DFT results

| formula | space group | system | functional | remark | result | observed |
|---|---|---|---|---|---|---|
| Sn2GeSe6 | P-31m | - | LDA | doubtful: the gap is so narrow that the bands may be crossed or inverted | computed bandgap energy 0.03 eV | - |
| Nb1 P2 Ta1 | Pmmn | - | PBE | - | average DOS within approximately ±0.2 eV of the Fermi level 0.617 states/eV per atom | - |
| Cd4 Ge1 O8 Si1 | I-4 | - | PBE | - | cell volume per atom 14.7 Å³/atom | - |
| B2 Co2 Fe1 Ni1 | Cm | +2% biaxial strain parallel to (010) | LAK | doubtful: the average over energy may be far from the value at the Fermi level itself, and can even change the other way | average DOS within approximately ±0.2 eV of the Fermi level 0.532 states/eV per atom | - |
| YLuV2O8 | I-4m2 | +3% biaxial strain in the (001) plane, other dimensions held | PBE | - | strain energy per atom 17.61 meV/atom; average in-plane stress (tensile positive) 6.713 GPa | - |
| TiSSe | - | sheet | PBE | - | DOS at EF 0.277 states/eV per atom | - |
| Cs2InSbBr6 | Fm-3m | - | PBE | - | cell volume per atom 40.1 Å³/atom | - |
| BiS3 | R3m | - | PBEsol | - | cell volume per atom 24.5 Å³/atom | - |
| Nb1 Si4 V1 | P2 | - | PBE | - | largest single-site spin moment (m_max) 0.000 μB | - |
| W2MoSi6 | C2/m | - | PBEsol | - | formation enthalpy -0.50 eV per atom | - |
| LaPdSn | F-43m | - | LDA | without LO-TO splitting | top zone-centre optical mode 140 1/cm | - |
| ZrMoO5 | Pm | - | PET-MAD-S 1.6 (machine-learned potential) | - | cell volume per atom 13.6 Å³/atom | - |
| B2 N1 P1 | R3m | uniaxially strained by +2.4% along [0001], zero transverse strain | PET-MAD-S 1.6 (machine-learned potential) | without LO-TO splitting | top zone-centre optical mode 961 1/cm | - |
| InSc3O6 | Pm | at 2 GPa | rev-vdW-DF2 | - | computed bandgap energy 2.63 eV | - |
| Cs2 I6 Li1 Sb1 | Fm-3m | -0.75% biaxial strain parallel to (001) | r²SCAN | - | cell volume per atom 42.9 Å³/atom | - |
| Pb3GeSe4 | Pm-3m | - | PET-MAD-S 1.6 (machine-learned potential) | - | formation enthalpy -0.50 eV per atom | - |
| Cu2 Ni1 Ru1 | Cm | +2% biaxial strain parallel to (100) | r²SCAN | - | magnetic moment per atom 0.30 μB/atom | - |
| F1 Hf1 N1 | F-43m | - | LDA | doubtful | reciprocal of the direction-averaged inverse hole effective mass 1.280 m_0 | - |
| layered hexagonal aluminum nitride | P6_3/mmc | initialized in the P63/mmc phase | MACE-MPA-0 (machine-learned potential) | - | isotropic shear modulus μ (Hill approximation) 124.5 GPa; VRH Young's modulus 314.9 GPa; relative energy vs. the sphalerite-type polymorph 109.7 meV/atom; Poisson's ratio (Voigt–Reuss–Hill average) 0.265; longitudinal sound speed in the polycrystalline material 10.63 km/s; transverse elastic wave velocity in the polycrystal 6.013 km/s | AlN (P63mc): shear modulus 130.8 GPa, longitudinal speed of sound 10.72 km/s (ceramic, hot pressed, 2 um grains, 1% voids), transverse speed of sound 6.4 km/s (from the single-crystal elastic constants); AlN (hexagonal, P63mc): Poisson's ratio 0.25 (ceramic); AlN (phase not stated): Young's modulus 320 GPa (ceramic, density 3.0 g/cm3) |
| Hf2 Mo1 N5 Ti2 | I4mm | - | PBEsol | - | computed bandgap energy 0.00 eV | - |
| Pb2 Se1 Te1 | R3m | - | HSE06 | - | computed lowest direct bandgap 1.546 eV | PbSe0.5Te0.5 (alloy, Fm-3m): band gap 0.3 eV (300 K, optical gap) |
| Mo1 Pt1 S3 Se1 | Pm | - | r2SCAN+D3(BJ) | - | formation enthalpy -0.29 eV per atom | - |
| Co2Pt3PdSi3 | Amm2 | - | r²SCAN | - | average DOS within approximately ±0.2 eV of the Fermi level 0.230 states/eV per atom; spin polarization near the Fermi level -50.39 %; largest single-site spin moment (m_max) 1.454 μB | - |
| Cd1 Mg1 O4 Zn2 | P3m1 | +0.75% biaxial strain parallel to (0001) | MACE-MPA-0 (machine-learned potential) | - | cell volume per atom 13.5 Å³/atom | - |